Computed values

1. indium gallium aluminum phosphide In3Ga2Al3P8 (space group Pm), Tl on the In site (site 2 of 3), Tl doping level: 16.7%: TASK calculated width of the largest electronic gap close to EF 1.943 eV, calculated E_gap (HOMO-LUMO) 1.943 eV
2. Mg3CdZn2O6 (space group Pmm2), Hg substituting for Zn (site 1 of 2), 1 in 8: r²SCAN+rVV10 calculated width of the largest electronic gap close to EF 1.288 eV, calculated E_gap (HOMO-LUMO) 1.288 eV
3. aluminum arsenate (space group Cmmm), N on the O site (next to 2 Al and 1 As), 1 out of 32: HSE calculated width of the largest electronic gap close to EF 3.216 eV, calculated E_gap (HOMO-LUMO) 3.216 eV, cell spin magnetic moment 1 Bohr magnetons, largest single-site spin moment (m_max) 0.678 Bohr magnetons
4. GeSi11 (space group P31m), neutral vacancy on the Si sublattice (site 5 of 5), calculated in a cell of 36 atoms: HSE calculated width of the largest electronic gap close to EF 0.225 eV, calculated E_gap (HOMO-LUMO) 0.000 eV
5. tetragonal strontium titanate, Se on the Ti site, 1 out of 8: HSE calculated width of the largest electronic gap close to EF 2.041 eV, calculated E_gap (HOMO-LUMO) 2.041 eV [measured: SrTiO3 (perovskite, I4/mcm): band gap = 3.25 eV (single crystal, 8 K, time-gated photoluminescence)]
6. chalcopyrite zinc tin phosphide (space group I-42d): DD-r²SCANH calculated width of the largest electronic gap close to EF 1.741 eV, calculated E_gap (HOMO-LUMO) 1.741 eV [measured: band gap = 1.66 eV (chalcopyrite, at Γ)]
7. Zn7SSe6 (space group Imm2), neutral interstitial Zn, calculated in a cell of 28 atoms: HSE calculated width of the largest electronic gap close to EF 1.421 eV, calculated E_gap (HOMO-LUMO) 0.923 eV
8. LiV3O8 (space group P21/m), Ge substituting for V (5-fold site), 1 in 12: r²SCAN+D3(BJ) calculated width of the largest electronic gap close to EF 0.986 eV, calculated E_gap (HOMO-LUMO) 0.986 eV